| Compound | Symmetry | Case | Functional | Remark | Calculated direct gap Eg,dir [eV] | experiment |
|---|---|---|---|---|---|---|
| CdGa2GeO8Zn2 | Cm, #8 | under uniaxial strain of -1% in the [010] direction | HSE06@PBE | - | 2.301 | - |
| K2NbO6Sb | P4/mmm, #123 | ε_biax = -2.4% in the (001) plane, all other strains zero | WC | - | 1.570 | - |
| iodine(III) fluoride | Cmc21, #36 | - | GW (G0W0@PBE) | - | 4.878 | - |
| wurtzite GaN | P63mc | +3% biaxial strain in the (11-20) plane, other dimensions held | PBE+D3 | - | 1.244 | unstrained GaN (2H, P63mc): band gap = 3.4 eV |
| alpha-alane (aluminium hydride) | - | -1.6% (0001) biaxial strain | HSEsol | - | 3.307 | unstrained AlH3 (R-3c): optical gap = 3.72 eV (powder, UV-vis diffuse reflectance absorption edge) |
| BaCuFTe | P4/nmm, #129 | - | r2SCAN+D3(BJ) | - | 1.192 | band gap = 2.3 eV |
| Sr3ZrSn2O9 | Cmmm | - | HSE06@PBE | - | 4.325 | - |
| cubic PbZrO3 | Pm-3m | - | HSE06 | - | 3.488 | - |
| CdHg2Te4Zn | P-42m, #111 | under uniaxial strain of +2% in the [001] direction | PBEsol | - | 0.236 | - |
| LiNaS2 | P63/mmc, #194 | - | HSE06@PBE | - | 2.512 | - |
| K2Hg3Ge2S8 | C2 | - | PBE0@PBE | - | 3.723 | - |
| Ge2MoSi4W2 | C2, #5 | -2.4% (001) biaxial strain | PBE | doubtful: the gap is so narrow that the bands may be crossed or inverted | 0.534 | - |
| AlGaIn2O6 | R3, #146 | +0.8% (0001) biaxial strain | PBE | - | 1.948 | - |
| O4SiSn | Fmmm, #69 | - | HSE06@PBE | - | 4.028 | - |
| LiPS3 | C2/m, #12 | under uniaxial strain of +1% in the [010] direction | revPBE+D3 | - | 2.107 | - |
| GaInN2 | P3m1, #156 | +1.2% (0001) biaxial strain | GLLB-SC | - | 0.933 | In0.5Ga0.5N (alloy, wurtzite, P63mc): band gap = 1.75 eV (film, 295 K, optical absorption) |
| aluminium nitride | Fm-3m, #225 | - | PBEsol | - | 5.592 | AlN (F-43m): smallest direct gap = 5.93 eV (film, spectroscopic ellipsometry) |
| ZrGe2N4 | R3m | - | HSE06 | - | 1.855 | - |
| MgCaCl4 | - | sheet | HSE06 | - | 7.226 | - |
| BeCdSeTe | P3m1, #156 | - | PBE0@PBE | - | 2.811 | - |
| 1T-platinum disulphide | - | -3.6% (0001) biaxial strain | PBE | - | 0.941 | - |
| orthorhombic barium titanium oxide | - | under uniaxial strain of -2.4% in the [100] direction | GW (G0W0@PBE) | - | 4.964 | unstrained BaTiO3 (tetragonal, P4mm): smallest direct gap = 3.13 eV (single crystal, 298 K, from k^2 extrapolation, optical absorption edge) |
| MoS2Se2W | P3m1, #156 | -0.5% (0001) biaxial strain | optB88-vdW | - | 1.517 | MoS2Se2W (alloy, P63/mmc): optical gap = 1.74 eV (nanostructure, UV-Vis absorbance) |
| YLiS2O8 | Amm2 | - | LDA | - | 5.163 | - |